Relaxed structures from a DFT study of vanadium (V, which isn't a vacancy) on Ge's site in GeSe (Pnma)

They can include metastable forms and reference structures, such as a clean host or a free molecule. Learned potentials proposed many of the starting structures, and made any amorphous part.

A periodic cell (Ge23Se24V, charge -1, net moment 2 μB), relaxed in HSE06:
48
Lattice="0 -3.7969 -9.0978 0 -11.3908 0 -10.9665 0 -4.5489" pbc="T T T"
Ge -9.702 -10.416 -13.061
Ge -9.712 -6.624 -13.044
V -10.356 -14.229 -12.707
Se -9.267 -8.521 -11.407
Se -9.439 -12.24 -11.339
Se -9.4 -4.806 -11.324
Ge -6.952 -12.297 -10.962
Ge -6.914 -4.674 -10.98
Ge -6.774 -8.484 -10.871
Se -7.117 -2.804 -9.259
Se -7.089 -10.409 -9.212
Se -7.044 -6.576 -9.202
Se -3.666 -8.568 -9.053
Se -3.523 -12.445 -9.041
Se -3.523 -4.728 -9.022
Ge -9.556 -10.392 -8.694
Ge -9.52 -6.602 -8.722
Ge -9.563 -2.835 -8.693
Ge -4.01 -10.508 -7.412
Ge -3.982 -6.672 -7.372
Ge -3.994 -2.887 -7.355
Se -9.32 -12.334 -7.038
Se -9.321 -8.489 -6.997
Se -9.273 -4.72 -6.993
Se -1.599 -10.447 -6.714
Se -1.587 -6.649 -6.641
Se -1.563 -2.918 -6.584
Ge -6.864 -4.697 -6.256
Ge -6.973 -12.165 -6.155
Ge -6.977 -8.629 -6.159
Ge -1.304 -12.321 -5.001
Ge -1.377 -8.56 -4.991
Ge -1.363 -4.852 -4.756
Se -3.811 -12.395 -4.554
Se -7.827 -10.421 -4.553
Se -7.253 -6.615 -4.601
Se -7.271 -2.794 -4.6
Se -3.876 -8.577 -4.538
Se -3.865 -4.776 -4.494
Ge -4.163 -10.501 -2.882
Ge -4.113 -6.695 -2.801
Ge -4.053 -2.877 -2.787
Se -1.648 -10.456 -2.432
Se -1.641 -6.689 -2.296
Se -1.582 -2.832 -2.26
Ge -1.228 -4.777 -0.679
Ge -1.138 -0.618 -0.554
Ge -1.126 -8.914 -0.55

A periodic cell (Ge23Se24V, charge -2, net moment 3 μB), relaxed in HSE06:
48
Lattice="0 -3.7969 -9.0978 0 -11.3908 0 -10.9665 0 -4.5489" pbc="T T T"
Ge -9.777 -10.416 -13.045
Ge -9.759 -6.632 -12.993
V -10.343 -14.323 -12.588
Se -9.26 -8.542 -11.37
Se -9.445 -12.253 -11.339
Se -9.326 -4.866 -11.237
Ge -6.952 -12.319 -10.986
Ge -6.762 -8.508 -10.858
Ge -6.847 -4.726 -10.935
Se -7.089 -2.815 -9.263
Se -7.07 -10.443 -9.221
Se -3.416 -12.438 -9.066
Se -3.676 -8.558 -9.071
Se -7.016 -6.624 -9.147
Se -3.463 -4.656 -9.018
Ge -9.512 -6.631 -8.759
Ge -9.548 -10.422 -8.718
Ge -9.548 -2.841 -8.729
Ge -3.972 -10.539 -7.458
Ge -3.909 -6.626 -7.389
Ge -3.973 -2.812 -7.361
Se -9.312 -12.357 -7.057
Se -9.331 -8.53 -7.003
Se -9.306 -4.731 -7.029
Se -1.581 -10.438 -6.701
Se -1.555 -6.623 -6.614
Se -1.569 -2.919 -6.52
Ge -6.901 -4.72 -6.269
Ge -6.979 -12.19 -6.135
Ge -7.006 -8.672 -6.134
Ge -1.317 -12.322 -4.971
Ge -1.41 -8.535 -4.985
Se -3.915 -8.592 -4.56
Se -7.307 -6.635 -4.619
Se -3.971 -4.757 -4.611
Ge -1.443 -4.825 -4.575
Se -7.307 -2.822 -4.604
Se -3.83 -12.344 -4.546
Se -7.852 -10.469 -4.515
Ge -4.205 -6.657 -2.899
Ge -4.113 -2.888 -2.862
Ge -4.075 -10.466 -2.828
Se -1.556 -10.395 -2.446
Se -1.753 -6.637 -2.445
Se -1.67 -2.863 -2.369
Ge -1.291 -4.784 -0.801
Ge -0.92 -8.894 -0.475
Ge -1.082 -0.382 -0.472

A periodic cell (Ge23Se24V, charge +3), relaxed in HSE06:
48
Lattice="0 -3.7969 -9.0978 0 -11.3908 0 -10.9665 0 -4.5489" pbc="T T T"
Se -9.336 -12.518 -12.031
Se -9.234 -4.459 -11.978
Se -9.26 -8.502 -11.569
Ge -7.036 -12.384 -10.782
Ge -6.872 -8.555 -10.722
Ge -6.918 -4.611 -10.634
Ge -1.412 -12.341 -9.48
Ge -1.313 -8.62 -9.509
Ge -1.43 -4.739 -9.449
Se -7.45 -10.471 -9.122
Se -7.674 -2.775 -9.137
Se -3.886 -12.352 -9.042
Se -3.781 -8.588 -9.004
Se -7.244 -6.623 -9.037
Se -3.907 -4.804 -9.019
Ge -9.717 -6.649 -8.423
Ge -9.846 -10.414 -8.324
Ge -10.493 -3.11 -8.326
Ge -4.194 -2.869 -7.377
Ge -4.088 -10.475 -7.317
Ge -4.089 -6.714 -7.327
Se -1.594 -10.451 -6.801
Se -9.391 -4.794 -6.767
Se -1.711 -2.847 -6.824
Se -1.584 -6.653 -6.732
Se -9.288 -8.627 -6.563
Ge -6.782 -4.627 -6.476
Ge -6.918 -12.38 -6.422
Se -9.423 -12.073 -6.354
Ge -6.729 -8.329 -6.416
Ge -1.298 -12.331 -5.158
Ge -1.36 -4.704 -5.189
Ge -1.265 -8.592 -5.064
Se -6.713 -10.406 -4.71
Se -6.981 -6.513 -4.726
Se -7.009 -2.825 -4.693
V -8.938 -10.421 -4.602
Se -3.69 -12.374 -4.46
Se -3.688 -4.792 -4.473
Se -3.689 -8.597 -4.426
Ge -9.479 -6.524 -4.263
Ge -9.464 -2.862 -4.21
Ge -4.09 -2.901 -2.851
Ge -4.037 -10.496 -2.75
Ge -4.05 -6.705 -2.759
Se -1.629 -10.475 -2.073
Se -1.604 -6.68 -2.131
Se -1.639 -2.885 -2.093

A periodic cell (Ge23Se24V, charge +3), relaxed in HSE06:
48
Lattice="0 -3.7969 -9.0978 0 -11.3908 0 -10.9665 0 -4.5489" pbc="T T T"
Se -9.372 -12.418 -11.862
Se -9.343 -4.62 -11.806
Se -9.225 -8.518 -11.541
Ge -7.067 -12.372 -10.799
Ge -6.828 -8.543 -10.758
Ge -7.07 -4.622 -10.694
Ge -1.362 -12.346 -9.534
Ge -1.251 -8.625 -9.509
Ge -1.391 -4.722 -9.456
Se -7.39 -10.453 -9.15
Se -7.695 -2.783 -9.15
Se -7.238 -6.6 -9.119
Se -3.826 -12.365 -9.033
Se -3.723 -8.587 -8.997
Se -3.86 -4.822 -9.036
Ge -9.714 -6.666 -8.482
Ge -9.81 -10.431 -8.378
Ge -10.437 -3.095 -8.302
Ge -4.188 -2.903 -7.389
Ge -4.102 -10.484 -7.334
Ge -4.083 -6.708 -7.319
Se -1.617 -10.458 -6.764
Se -9.389 -4.825 -6.796
Se -1.701 -2.852 -6.838
Se -9.259 -8.6 -6.697
Se -1.566 -6.649 -6.716
Se -9.415 -12.092 -6.465
Ge -6.82 -4.597 -6.452
Ge -6.906 -12.272 -6.381
Ge -6.687 -8.389 -6.384
Ge -1.265 -12.364 -5.158
Ge -1.319 -4.686 -5.194
Ge -1.235 -8.587 -5.048
Se -6.766 -10.339 -4.692
Se -7.01 -6.514 -4.73
Se -7.083 -2.792 -4.705
Se -3.681 -12.379 -4.478
V -9.124 -10.407 -4.547
Se -3.663 -4.793 -4.462
Se -3.672 -8.594 -4.424
Ge -9.487 -6.549 -4.189
Ge -9.528 -2.88 -4.146
Ge -4.084 -10.507 -2.763
Ge -4.052 -6.71 -2.766
Ge -4.067 -2.885 -2.847
Se -1.647 -10.475 -2.095
Se -1.593 -6.669 -2.136
Se -1.61 -2.886 -2.073

A periodic cell (Ge23Se24V, charge -3), relaxed in HSE06:
48
Lattice="0 -3.7969 -9.0978 0 -11.3908 0 -10.9665 0 -4.5489" pbc="T T T"
Ge -9.83 -10.422 -13.024
Ge -9.931 -6.576 -13.005
V -10.343 -14.232 -12.607
Se -9.291 -8.52 -11.382
Se -9.5 -12.236 -11.311
Se -9.471 -4.81 -11.282
Ge -6.97 -12.304 -11.053
Ge -6.941 -4.689 -11.089
Ge -6.793 -8.491 -10.933
Ge -0.882 -12.853 -9.406
Ge -0.852 -4.167 -9.425
Se -7.061 -2.82 -9.356
Se -7.059 -10.427 -9.275
Se -7.024 -6.564 -9.273
Se -3.656 -8.559 -9.031
Se -3.274 -4.654 -8.97
Se -3.32 -12.438 -8.932
Ge -9.541 -10.398 -8.8
Ge -9.51 -6.604 -8.833
Ge -9.505 -2.823 -8.793
Ge -3.923 -10.522 -7.366
Ge -3.876 -6.593 -7.383
Ge -3.825 -2.874 -7.256
Se -9.297 -12.334 -7.134
Se -9.322 -8.493 -7.077
Se -9.305 -4.726 -7.083
Se -1.558 -10.414 -6.592
Se -1.554 -6.644 -6.57
Se -1.413 -2.875 -6.45
Ge -6.935 -4.692 -6.258
Ge -7.023 -12.161 -6.129
Ge -7.045 -8.662 -6.14
Ge -1.413 -8.527 -4.85
Ge -1.332 -12.3 -4.842
Se -7.363 -6.62 -4.619
Se -3.938 -4.766 -4.593
Ge -1.405 -4.783 -4.582
Se -7.44 -2.792 -4.625
Se -3.842 -12.35 -4.54
Se -7.956 -10.433 -4.503
Se -3.925 -8.575 -4.541
Ge -4.177 -6.664 -2.863
Ge -4.075 -10.471 -2.768
Ge -4.1 -2.891 -2.848
Se -1.611 -10.403 -2.411
Se -1.667 -2.877 -2.398
Se -1.749 -6.701 -2.333
Ge -1.299 -4.782 -0.799

A periodic cell (Ge23Se24V, charge -3, net moment 4 μB), relaxed in HSE06:
48
Lattice="0 -3.7969 -9.0978 0 -11.3908 0 -10.9665 0 -4.5489" pbc="T T T"
Ge -9.804 -10.407 -13
Ge -9.822 -6.6 -12.972
V -10.37 -14.253 -12.511
Se -9.256 -8.509 -11.351
Se -9.389 -12.206 -11.286
Se -9.344 -4.842 -11.241
Ge -6.9 -12.274 -10.963
Ge -6.856 -4.685 -10.96
Ge -6.754 -8.488 -10.863
Se -7.077 -2.793 -9.265
Se -7.027 -10.402 -9.195
Se -7.008 -6.592 -9.171
Se -3.673 -8.568 -9.069
Se -3.372 -12.444 -9.007
Se -3.365 -4.633 -8.975
Ge -9.523 -10.389 -8.755
Ge -9.503 -6.611 -8.794
Ge -9.536 -2.807 -8.747
Ge -3.926 -10.529 -7.422
Ge -3.892 -6.587 -7.403
Ge -3.963 -2.829 -7.321
Se -9.314 -12.309 -7.075
Se -9.327 -4.714 -7.051
Se -9.313 -8.503 -7.02
Se -1.556 -10.439 -6.638
Se -1.561 -6.642 -6.609
Se -1.573 -2.884 -6.48
Ge -6.926 -4.696 -6.271
Ge -6.992 -12.153 -6.122
Ge -7.003 -8.651 -6.131
Ge -1.352 -12.325 -4.883
Ge -1.41 -8.526 -4.914
Se -4.005 -4.777 -4.674
Se -3.923 -8.6 -4.552
Se -7.337 -6.61 -4.616
Ge -1.473 -4.798 -4.551
Se -7.344 -2.793 -4.611
Se -3.866 -12.333 -4.536
Se -7.875 -10.432 -4.502
Ge -4.228 -6.657 -2.93
Ge -4.19 -2.912 -2.91
Ge -4.028 -10.463 -2.757
Se -1.554 -10.408 -2.44
Se -1.791 -6.678 -2.421
Se -1.753 -2.903 -2.447
Ge -1.323 -4.789 -0.832
Ge -0.878 -0.525 -0.454
Ge -0.868 -8.951 -0.436

A periodic cell (Ge23Se24V, charge +2, net moment 1 μB), relaxed in HSE06:
48
Lattice="0 -3.7969 -9.0978 0 -11.3908 0 -10.9665 0 -4.5489" pbc="T T T"
Se -9.334 -12.427 -11.803
Se -9.378 -4.58 -11.774
Se -9.307 -8.505 -11.536
Ge -6.981 -12.301 -10.861
Ge -6.898 -8.486 -10.815
Ge -6.986 -4.653 -10.809
Ge -1.368 -12.399 -9.531
Ge -1.341 -8.582 -9.534
Ge -1.427 -4.796 -9.504
Se -7.329 -10.411 -9.183
Se -3.822 -8.612 -9.055
Se -7.247 -6.563 -9.145
Se -7.379 -2.747 -9.136
Se -3.834 -12.405 -9.04
Se -3.901 -4.812 -9.043
Ge -9.691 -6.592 -8.464
Ge -9.732 -10.412 -8.429
Ge -9.786 -2.821 -8.388
Ge -4.185 -10.506 -7.389
Ge -4.189 -6.724 -7.383
Ge -4.235 -2.911 -7.375
Se -1.718 -10.466 -6.806
Se -1.71 -6.656 -6.795
Se -9.253 -4.727 -6.812
Se -1.771 -2.861 -6.793
Se -9.258 -8.613 -6.676
Se -9.27 -12.179 -6.616
Ge -6.736 -12.33 -6.298
Ge -6.691 -8.446 -6.267
Ge -6.732 -4.67 -6.294
Ge -1.288 -12.352 -5.157
Ge -1.255 -8.565 -5.159
Ge -1.241 -4.74 -5.184
Se -6.884 -10.405 -4.633
Se -7.038 -6.561 -4.606
Se -7.074 -2.805 -4.601
Se -3.713 -12.383 -4.456
V -9.269 -10.384 -4.523
Se -3.689 -8.6 -4.451
Se -3.661 -4.807 -4.441
Ge -9.546 -6.571 -4.174
Ge -9.582 -2.842 -4.151
Ge -4.083 -10.494 -2.781
Ge -4.059 -6.711 -2.799
Ge -4.092 -2.91 -2.816
Se -1.654 -10.503 -2.113
Se -1.612 -6.706 -2.101
Se -1.656 -2.884 -2.106

A periodic cell (Ge23Se24V, charge -1, net moment 4 μB), relaxed in HSE06:
48
Lattice="0 -3.7969 -9.0978 0 -11.3908 0 -10.9665 0 -4.5489" pbc="T T T"
Ge -9.703 -10.44 -13.058
Ge -9.69 -6.653 -13.023
V -10.382 -14.342 -12.717
Se -9.457 -12.299 -11.381
Se -9.28 -8.558 -11.396
Se -9.349 -4.861 -11.293
Ge -6.971 -12.34 -10.99
Ge -6.786 -8.524 -10.861
Ge -6.868 -4.731 -10.95
Se -7.099 -2.833 -9.272
Se -7.106 -10.457 -9.229
Se -7.041 -6.632 -9.168
Se -3.442 -12.372 -9.072
Se -3.688 -8.545 -9.025
Se -3.583 -4.732 -9.03
Ge -9.572 -10.444 -8.711
Ge -9.527 -6.632 -8.742
Ge -9.548 -2.872 -8.733
Ge -4.032 -10.522 -7.425
Ge -4.028 -6.648 -7.353
Ge -3.995 -2.807 -7.42
Se -9.309 -12.38 -7.065
Se -9.351 -8.534 -7.004
Se -9.289 -4.747 -7.02
Se -1.616 -10.401 -6.683
Se -1.616 -6.628 -6.622
Se -1.577 -2.883 -6.634
Ge -6.882 -4.738 -6.28
Ge -6.964 -12.2 -6.163
Ge -7.008 -8.679 -6.157
Ge -1.284 -12.294 -5.019
Ge -1.397 -8.53 -4.95
Ge -1.364 -4.823 -4.812
Se -7.844 -10.482 -4.557
Se -7.266 -6.649 -4.616
Se -7.266 -2.834 -4.617
Se -3.79 -12.333 -4.503
Se -3.882 -8.525 -4.499
Se -3.861 -4.671 -4.491
Ge -4.11 -10.428 -2.813
Ge -4.124 -6.604 -2.801
Ge -4.083 -2.799 -2.773
Se -1.655 -6.559 -2.361
Se -1.607 -10.415 -2.338
Se -1.565 -2.77 -2.182
Ge -1.242 -4.78 -0.617
Ge -1.196 -0.794 -0.631
Ge -0.927 -8.71 -0.538

A periodic cell (Ge23Se24V, charge -2, net moment 5 μB), relaxed in HSE06:
48
Lattice="0 -3.7969 -9.0978 0 -11.3908 0 -10.9665 0 -4.5489" pbc="T T T"
Ge -9.732 -10.413 -13.004
Ge -9.729 -6.607 -12.972
V -10.373 -14.241 -12.664
Se -9.28 -8.516 -11.365
Se -9.395 -12.223 -11.302
Se -9.344 -4.807 -11.279
Ge -6.919 -12.285 -10.926
Ge -6.865 -4.682 -10.937
Ge -6.769 -8.492 -10.844
Se -7.08 -10.402 -9.176
Se -7.037 -6.59 -9.168
Se -7.1 -2.798 -9.229
Se -3.422 -12.414 -9.066
Se -3.696 -8.588 -9.069
Se -3.385 -4.749 -9.002
Ge -9.533 -6.592 -8.768
Ge -9.575 -10.394 -8.727
Ge -9.568 -2.828 -8.735
Ge -4 -10.547 -7.439
Ge -3.974 -6.642 -7.393
Ge -3.926 -2.878 -7.409
Se -9.346 -12.328 -7.057
Se -9.346 -8.483 -7.013
Se -9.33 -4.714 -7.029
Se -1.604 -10.44 -6.676
Se -1.607 -6.693 -6.605
Se -1.544 -2.878 -6.569
Ge -6.916 -4.694 -6.287
Ge -7.005 -8.627 -6.154
Ge -6.997 -12.149 -6.15
Ge -1.327 -12.323 -4.964
Ge -1.423 -8.572 -4.929
Se -3.967 -4.783 -4.656
Ge -1.44 -4.846 -4.714
Se -7.3 -6.601 -4.612
Se -7.305 -2.79 -4.617
Se -3.828 -12.35 -4.519
Se -7.843 -10.418 -4.544
Se -3.916 -8.634 -4.492
Ge -4.205 -6.662 -2.895
Ge -4.146 -2.921 -2.896
Ge -4.041 -10.511 -2.731
Se -1.746 -6.648 -2.421
Se -1.697 -2.913 -2.409
Se -1.536 -10.452 -2.309
Ge -1.305 -4.785 -0.777
Ge -0.877 -0.808 -0.565
Ge -0.923 -8.72 -0.529

A periodic cell (Ge23Se24V, charge -2, net moment 3 μB), relaxed in HSE06:
48
Lattice="0 -3.7969 -9.0978 0 -11.3908 0 -10.9665 0 -4.5489" pbc="T T T"
Ge -9.747 -10.403 -12.991
Ge -9.76 -6.619 -13.02
V -10.33 -14.14 -12.595
Se -9.254 -8.493 -11.361
Se -9.399 -4.791 -11.317
Se -9.353 -12.189 -11.25
Ge -6.916 -4.642 -10.964
Ge -6.876 -12.267 -10.883
Ge -6.753 -8.467 -10.838
Se -7.038 -10.375 -9.151
Se -7.042 -6.541 -9.19
Se -7.113 -2.796 -9.21
Se -3.463 -12.485 -9.069
Se -3.689 -8.596 -9.114
Se -3.406 -4.69 -8.996
Ge -9.535 -10.362 -8.701
Ge -9.529 -6.588 -8.746
Ge -9.577 -2.796 -8.692
Ge -3.949 -10.534 -7.46
Ge -3.931 -6.645 -7.421
Ge -3.958 -2.883 -7.334
Se -9.325 -12.298 -7.029
Se -9.315 -8.455 -6.999
Se -9.321 -4.699 -7.004
Se -1.566 -10.468 -6.717
Se -1.583 -6.693 -6.646
Se -1.549 -2.905 -6.508
Ge -6.909 -4.671 -6.25
Ge -6.985 -12.13 -6.135
Ge -6.977 -8.592 -6.143
Ge -1.336 -12.337 -4.958
Ge -1.399 -8.568 -4.997
Se -3.968 -4.841 -4.67
Se -3.85 -12.366 -4.578
Se -7.292 -6.585 -4.587
Ge -1.435 -4.853 -4.594
Se -7.291 -2.761 -4.595
Se -7.84 -10.378 -4.535
Se -3.903 -8.658 -4.545
Ge -4.183 -6.709 -2.905
Ge -4.172 -2.951 -2.943
Ge -4.09 -10.537 -2.817
Se -1.733 -2.962 -2.497
Se -1.56 -10.508 -2.435
Se -1.737 -6.714 -2.403
Ge -1.301 -4.793 -0.827
Ge -1.062 -9.108 -0.498
Ge -0.923 -0.59 -0.476

A periodic cell (Ge23Se24V, charge +1, net moment 2 μB), relaxed in DD-RSH-CAM:
48
Lattice="0 -3.7969 -9.0978 0 -11.3908 0 -10.9665 0 -4.5489" pbc="T T T"
Ge -9.7 -10.415 -13.051
Ge -9.737 -6.645 -13.032
V -10.289 -14.221 -12.805
Se -9.396 -12.25 -11.359
Se -9.257 -8.524 -11.393
Se -9.395 -4.801 -11.346
Ge -6.905 -4.649 -10.965
Ge -6.915 -12.28 -10.939
Ge -6.757 -8.471 -10.877
Ge -1.27 -8.567 -9.535
Se -7.085 -10.381 -9.207
Se -7.015 -6.552 -9.212
Se -7.127 -2.789 -9.247
Se -3.647 -4.786 -9.051
Se -3.702 -12.405 -9.013
Se -3.757 -8.592 -9.012
Ge -9.555 -10.398 -8.689
Ge -9.49 -6.605 -8.7
Ge -9.577 -2.836 -8.651
Ge -4.114 -6.684 -7.366
Ge -4.061 -2.926 -7.373
Ge -4.129 -10.505 -7.34
Se -9.295 -12.31 -7.018
Se -9.301 -8.491 -6.992
Se -9.255 -4.723 -6.988
Se -1.644 -10.441 -6.737
Se -1.635 -6.674 -6.745
Se -1.56 -2.861 -6.712
Ge -6.892 -12.218 -6.175
Ge -6.899 -8.6 -6.169
Ge -6.823 -4.702 -6.237
Ge -1.189 -4.808 -5.053
Ge -1.24 -12.297 -5.047
Ge -1.318 -8.556 -5.036
Se -7.692 -10.428 -4.592
Se -7.24 -6.61 -4.587
Se -7.279 -2.797 -4.592
Se -3.757 -12.425 -4.546
Se -3.813 -8.572 -4.528
Se -3.673 -4.79 -4.434
Ge -4.206 -10.521 -2.899
Ge -4.12 -6.712 -2.796
Ge -4.062 -2.885 -2.793
Se -1.73 -10.46 -2.33
Se -1.563 -2.851 -2.152
Se -1.625 -6.691 -2.136
Ge -1.294 -8.642 -0.608
Ge -1.239 -0.884 -0.628

A periodic cell (Ge23Se24V, net moment 3 μB), relaxed in DD-RSH-CAM:
48
Lattice="0 -3.7969 -9.0978 0 -11.3908 0 -10.9665 0 -4.5489" pbc="T T T"
Ge -9.655 -10.417 -13.069
Ge -9.691 -6.635 -13.056
V -10.289 -14.214 -12.81
Se -9.419 -12.241 -11.36
Se -9.271 -8.521 -11.413
Se -9.402 -4.803 -11.354
Ge -6.905 -4.681 -10.964
Ge -6.935 -12.296 -10.937
Ge -6.773 -8.491 -10.858
Ge -1.249 -8.556 -9.52
Se -7.142 -2.815 -9.25
Se -7.101 -10.406 -9.192
Se -7.033 -6.581 -9.19
Se -3.625 -4.777 -9.058
Se -3.698 -12.398 -9.026
Se -3.745 -8.581 -9.025
Ge -9.573 -10.398 -8.687
Ge -9.514 -6.617 -8.707
Ge -9.583 -2.849 -8.673
Ge -4.106 -6.677 -7.37
Ge -4.051 -2.917 -7.383
Ge -4.128 -10.492 -7.348
Se -9.312 -12.334 -7.029
Se -9.319 -8.499 -6.972
Se -9.265 -4.736 -6.984
Se -1.648 -10.437 -6.731
Se -1.636 -6.675 -6.741
Se -1.563 -2.863 -6.699
Ge -6.847 -4.699 -6.259
Ge -6.937 -12.194 -6.181
Ge -6.937 -8.602 -6.18
Ge -1.241 -12.295 -5.045
Ge -1.335 -8.556 -5.026
Ge -1.169 -4.819 -5.05
Se -7.718 -10.421 -4.587
Se -7.205 -6.606 -4.583
Se -7.25 -2.799 -4.595
Se -3.755 -12.425 -4.541
Se -3.831 -8.556 -4.522
Se -3.662 -4.783 -4.425
Ge -4.194 -10.512 -2.895
Ge -4.119 -6.695 -2.785
Ge -4.038 -2.881 -2.774
Se -1.706 -10.451 -2.342
Se -1.611 -6.688 -2.123
Se -1.53 -2.836 -2.139
Ge -1.285 -8.643 -0.606
Ge -1.216 -0.866 -0.631

A periodic cell (Ge23Se24V, charge -1, net moment 2 μB), relaxed in DD-RSH-CAM:
48
Lattice="0 -3.7969 -9.0978 0 -11.3908 0 -10.9665 0 -4.5489" pbc="T T T"
Ge -9.705 -10.414 -13.046
Ge -9.714 -6.625 -13.037
V -10.318 -14.23 -12.723
Se -9.262 -8.517 -11.402
Se -9.426 -12.236 -11.323
Se -9.386 -4.813 -11.312
Ge -6.895 -4.675 -10.96
Ge -6.935 -12.293 -10.941
Ge -6.761 -8.485 -10.847
Se -7.077 -10.408 -9.185
Se -7.032 -6.577 -9.177
Se -7.107 -2.803 -9.235
Se -3.66 -8.569 -9.052
Se -3.564 -12.445 -9.048
Se -3.554 -4.731 -9.037
Ge -9.56 -10.39 -8.695
Ge -9.521 -6.613 -8.72
Ge -9.571 -2.829 -8.695
Ge -4.029 -10.507 -7.41
Ge -3.998 -6.67 -7.373
Ge -4.024 -2.889 -7.355
Se -9.305 -12.328 -7.032
Se -9.317 -8.497 -6.971
Se -9.274 -4.719 -6.998
Se -1.607 -10.454 -6.717
Se -1.587 -6.649 -6.653
Se -1.572 -2.913 -6.604
Ge -6.855 -4.697 -6.254
Ge -6.941 -12.18 -6.171
Ge -6.945 -8.609 -6.169
Ge -1.31 -12.331 -4.998
Ge -1.371 -8.564 -4.987
Ge -1.353 -4.844 -4.777
Se -3.832 -12.393 -4.564
Se -7.764 -10.423 -4.561
Se -3.886 -8.572 -4.556
Se -7.242 -6.609 -4.588
Se -7.259 -2.793 -4.597
Se -3.862 -4.784 -4.5
Ge -4.193 -10.497 -2.894
Ge -4.138 -6.7 -2.809
Ge -4.081 -2.876 -2.802
Se -1.676 -10.457 -2.425
Se -1.646 -6.689 -2.299
Se -1.591 -2.832 -2.266
Ge -1.209 -4.777 -0.666
Ge -1.152 -8.852 -0.578
Ge -1.153 -0.677 -0.585

A periodic cell (Ge23Se24V, charge -2, net moment 3 μB), relaxed in DD-RSH-CAM:
48
Lattice="0 -3.7969 -9.0978 0 -11.3908 0 -10.9665 0 -4.5489" pbc="T T T"
Ge -9.78 -10.418 -13.035
Ge -9.758 -6.639 -13
V -10.3 -14.303 -12.591
Se -9.251 -8.534 -11.37
Se -9.42 -12.24 -11.312
Se -9.316 -4.87 -11.237
Ge -6.926 -12.305 -10.959
Ge -6.829 -4.716 -10.921
Ge -6.745 -8.506 -10.837
Se -7.056 -10.434 -9.187
Se -7.077 -2.81 -9.237
Se -3.463 -12.441 -9.079
Se -3.671 -8.556 -9.078
Se -7.014 -6.616 -9.133
Se -3.493 -4.652 -9.023
Ge -9.519 -6.637 -8.751
Ge -9.551 -10.416 -8.711
Ge -9.551 -2.832 -8.722
Ge -3.985 -10.529 -7.46
Ge -3.924 -6.623 -7.389
Ge -4 -2.813 -7.348
Se -9.3 -12.347 -7.043
Se -9.327 -8.53 -6.977
Se -9.302 -4.727 -7.026
Se -1.583 -10.444 -6.72
Se -1.559 -6.626 -6.626
Se -1.579 -2.914 -6.527
Ge -6.883 -4.719 -6.268
Ge -6.945 -12.2 -6.149
Ge -6.972 -8.651 -6.149
Ge -1.32 -12.327 -4.975
Ge -1.403 -8.54 -4.99
Se -3.845 -12.341 -4.559
Se -3.921 -8.593 -4.578
Se -7.294 -6.63 -4.609
Se -3.977 -4.772 -4.623
Ge -1.441 -4.818 -4.573
Se -7.287 -2.819 -4.599
Se -7.792 -10.463 -4.522
Ge -4.229 -6.667 -2.906
Ge -4.146 -2.893 -2.878
Ge -4.107 -10.465 -2.841
Se -1.579 -10.41 -2.448
Se -1.759 -6.644 -2.448
Se -1.69 -2.876 -2.389
Ge -1.275 -4.784 -0.798
Ge -0.984 -8.905 -0.503
Ge -1.093 -0.438 -0.491

A periodic cell (Ge23Se24V, charge +3), relaxed in DD-RSH-CAM:
48
Lattice="0 -3.7969 -9.0978 0 -11.3908 0 -10.9665 0 -4.5489" pbc="T T T"
Se -9.355 -12.398 -11.816
Se -9.403 -4.558 -11.798
Se -9.333 -8.473 -11.54
Ge -7.013 -12.284 -10.806
Ge -6.93 -8.469 -10.781
Ge -7.03 -4.613 -10.779
Ge -1.353 -8.639 -9.477
Ge -1.403 -12.426 -9.432
Ge -1.446 -4.888 -9.418
Se -7.43 -10.376 -9.149
Se -7.342 -6.54 -9.135
Se -7.514 -2.727 -9.092
Se -3.897 -12.458 -9.008
Se -3.858 -8.662 -9.04
Se -3.944 -4.879 -9.015
Ge -9.829 -10.391 -8.376
Ge -9.779 -6.568 -8.447
Ge -9.947 -2.85 -8.38
Ge -4.223 -10.547 -7.358
Ge -4.231 -6.791 -7.356
Ge -4.273 -2.985 -7.339
Se -1.712 -10.466 -6.865
Se -1.765 -2.868 -6.864
Se -1.713 -6.685 -6.822
Se -9.326 -4.707 -6.792
Se -9.315 -8.575 -6.664
Se -9.377 -12.112 -6.527
Ge -6.839 -12.27 -6.331
Ge -6.738 -8.391 -6.317
Ge -6.789 -4.618 -6.309
Ge -1.122 -12.351 -5.281
Ge -1.077 -4.729 -5.301
Ge -1.081 -8.59 -5.233
Se -6.852 -10.327 -4.654
Se -7.037 -6.524 -4.61
Se -7.085 -2.752 -4.609
Se -3.536 -12.393 -4.466
V -9.235 -10.337 -4.524
Se -3.49 -4.822 -4.469
Se -3.514 -8.633 -4.434
Ge -9.554 -6.531 -4.188
Ge -9.598 -2.816 -4.172
Ge -4.006 -6.717 -2.852
Ge -4.04 -2.926 -2.887
Ge -4.007 -10.518 -2.799
Se -1.621 -10.555 -1.998
Se -1.609 -6.753 -2.038
Se -1.652 -2.948 -2.05
